At the HSE06 level, Tl3NS3 (R3m, rhombohedral) shows a calculated band gap of 0.82 eV.
At the HSE06 level, C substituting for N (site 2 of 4) in α-Si3N4 (P31c) (1 in 16) shows a calculated widest gap near the Fermi level of 3.790 eV and a calculated gap between filled and empty levels of 0.000 eV. When undoped Si3N4 (P31c) is measured, the optical gap is 5.6 eV (powder, diffuse reflectance edge).
According to PBE, P_C in Zr5C2N3 (R-3m, rhombohedral) (16.7% P) (remark: doubtful: differences from other cells or methods may come from unequal k-meshes, smearings or other settings) has a density of states within about 0.4 eV of the Fermi level of 0.284 states/eV per atom.
At the PBEsol level, chalcopyrite CuGaSe2 (I-42d) (remark: doubtful: the gap is so narrow that the bands may be crossed or inverted) shows a calculated band gap of 0.14 eV. Experiment gives it a band gap of 1.7 eV (experimental value quoted from Samanta).
According to r2SCAN+D4, AgAl (R-3m, rhombohedral) has a density of states within about 0.4 eV of the Fermi level of 0.314 states/eV per atom.
According to PBE, the (0001) surface of C40 NbSi2 (P6422) (8.8 Å film) has a work function of 4.00 eV. Experimentally, NbSi2 (P6222) has a work function of 4.19 eV (298 K).
According to PW91, Mo3CoB3 (Cmcm, orthorhombic) has a density of states within about 0.4 eV of the Fermi level of 0.472 states/eV per atom.
According to PBEsol, v_Co^0 (next to 8 Co and 4 Ta) in TaWCo6 (P4/mmm, tetragonal) (under -3.6% of biaxial strain in the (001) plane, 32-atom cell) has a mean outward shift of the defect site's first shell of neighbours of -0.025 Å and a largest shift of a host atom of 0.102 Å.
According to PBEsol, a MnP-type PtGe(010) slab (9.2 Å film) has a mean distance to the nearest neighbour of 2.464 Å, a distance between the film's outermost nuclei of 7.536 Å and a shortest distance between two atoms of 2.417 Å.
At the PBEsol level, a GeMg2Se3(11-20) slab (P-3m1, trigonal) (3.9 Å film) shows a surface energy of 0.42 J/m².
At the LDA+SOC level, a (100) film of NaHS (about 11 Å thick (on the ordered crystal's own axes), with Ag for the outermost Na) shows an electron affinity of 4.35 eV.
At the PBEsol level, Au5Sb (R32, rhombohedral) shows a volume of 18.1 Å³ per atom.